DFT results

compound, space group, system, theory, remark, result, observed
K2NiF4-type Ca2SiO4, -, "Zr_Ca center, 1/10 substitution", HSE, -, calculated width of the largest electronic gap close to EF 4.337 eV; calculated HOMO-LUMO energy gap ΔEHL 1.499 eV, -
CdMgS2, #26, "neutral Cd_i center, 32 atoms per supercell", SOGGA, doubtful, calculated width of the largest electronic gap close to EF 1.042 eV, -
orthorhombic GaLaO3, -, "Nb_La center, 1/8 substitution", HSE, -, calculated width of the largest electronic gap close to EF 3.012 eV; calculated HOMO-LUMO energy gap ΔEHL 1.963 eV; total spin moment ms of the cell 2 Bohr magnetons; largest atomic spin magnetic moment 1.544 Bohr magnetons, undoped GaLaO3 (Pnma): band gap = 4.4 eV
reidite (ZrSiO4), #88, -, DD-r2SCANH, -, calculated width of the largest electronic gap close to EF 7.075 eV; calculated HOMO-LUMO energy gap ΔEHL 7.075 eV, "ZrSiO4 (body-centred tetragonal, I41/amd): band gap = 6.5 eV (approximate experimental value)"
scheelite-type VYO4, -, "Gd_Y center, 1/4 substitution", HISS, -, calculated width of the largest electronic gap close to EF 5.369 eV; calculated HOMO-LUMO energy gap ΔEHL 5.369 eV; total spin moment ms of the cell 7 Bohr magnetons; largest atomic spin magnetic moment 6.949 Bohr magnetons, "undoped VYO4 (zircon, I41/amd): band gap = 3.8 eV (single crystal, optical absorption and reflectance)"
ScY2N3, #164, -, HSE, -, calculated width of the largest electronic gap close to EF 0.979 eV; calculated HOMO-LUMO energy gap ΔEHL 0.979 eV, -
HfCs2BrI5, #107, "neutral H_i center, 36 atoms per supercell", DD-r2SCANH, "doubtful: the k-mesh, or the interpolation on it, may be too coarse", calculated width of the largest electronic gap close to EF 2.604 eV; largest atomic spin magnetic moment 0.426 Bohr magnetons, -
CdF2, #136, "Ga_Cd center, 1/8 substitution", HSE, -, calculated width of the largest electronic gap close to EF 4.518 eV; calculated HOMO-LUMO energy gap ΔEHL 0.000 eV, undoped CdF2 (Fm-3m): band gap = 8.0 eV (approximate value)
Sc4Sr3O9, #146, "La_Sc center (site 2 of 4), 1/8 substitution", r²SCAN, -, calculated width of the largest electronic gap close to EF 3.997 eV; calculated HOMO-LUMO energy gap ΔEHL 3.997 eV, -
WZnO4, #13, "Re_W center, 1/4 substitution", HSE, -, calculated width of the largest electronic gap close to EF 2.308 eV; calculated HOMO-LUMO energy gap ΔEHL 1.554 eV; total spin moment ms of the cell 1 Bohr magnetons, -
Al5In2P2As5, #8, "neutral P_As center (site 3 of 5), 42 atoms per supercell", HSE, -, calculated width of the largest electronic gap close to EF 1.696 eV; calculated HOMO-LUMO energy gap ΔEHL 1.696 eV, -
VRbN2, #227, -, HSE, -, calculated width of the largest electronic gap close to EF 1.313 eV; calculated HOMO-LUMO energy gap ΔEHL 1.313 eV, -
SnYF7, #4, -, HISS, -, calculated width of the largest electronic gap close to EF 8.843 eV; calculated HOMO-LUMO energy gap ΔEHL 8.843 eV, -
O1-NiO2, -, -, HSE06+D3(BJ), -, calculated width of the largest electronic gap close to EF 2.557 eV; calculated HOMO-LUMO energy gap ΔEHL 2.557 eV, -
AlAsSe3, #12, "neutral V_Se center (next to 3 Al), 30 atoms per supercell", DD-RSH-CAM, -, calculated width of the largest electronic gap close to EF 1.471 eV; calculated HOMO-LUMO energy gap ΔEHL 1.471 eV, -
Ca4SeTe3, #65, "P_Te center (site 2 of 2), 16.7% P doping", HSE, -, calculated width of the largest electronic gap close to EF 2.095 eV; calculated HOMO-LUMO energy gap ΔEHL 0.000 eV, -
RbAgH2Br4, I222, -, HSE, -, calculated width of the largest electronic gap close to EF 4.321 eV; calculated HOMO-LUMO energy gap ΔEHL 4.321 eV, -
BaLaNO, Pmc21, -, WC, -, calculated width of the largest electronic gap close to EF 1.092 eV; calculated HOMO-LUMO energy gap ΔEHL 1.092 eV, -
ZnB2C8N8, -, "neutral C_N center (site 2 of 2) in a sheet, 19 atoms per supercell", HSE, -, calculated width of the largest electronic gap close to EF 4.173 eV; calculated HOMO-LUMO energy gap ΔEHL 2.200 eV; total spin moment ms of the cell 1 Bohr magnetons; largest atomic spin magnetic moment 0.263 Bohr magnetons, -
BeGePAs, #24, -, r2SCAN+D3(BJ)-ATM, -, calculated width of the largest electronic gap close to EF 0.950 eV; calculated HOMO-LUMO energy gap ΔEHL 0.950 eV, -
In2MnGeO6, #146, -, PBE0, doubtful, calculated width of the largest electronic gap close to EF 2.512 eV, -
NiMnCa3O6, #167, "Zn_Mn center, 1/4 substitution", GGA-PBEsol, "not the ground state; doubtful: the moment doesn't fit the electron count, so bands are partly filled on this k-mesh", calculated width of the largest electronic gap close to EF 0.767 eV; calculated HOMO-LUMO energy gap ΔEHL 0.000 eV, -
Sr2OBr2, #72, "Cl_O center, 1/6 substitution", GGA-PBEsol, -, calculated width of the largest electronic gap close to EF 3.334 eV; calculated HOMO-LUMO energy gap ΔEHL 0.000 eV, -
CuBC4N4, #215, "Al_B center, 1/4 substitution", DD-r2SCANH, -, calculated width of the largest electronic gap close to EF 6.003 eV; calculated HOMO-LUMO energy gap ΔEHL 6.003 eV, -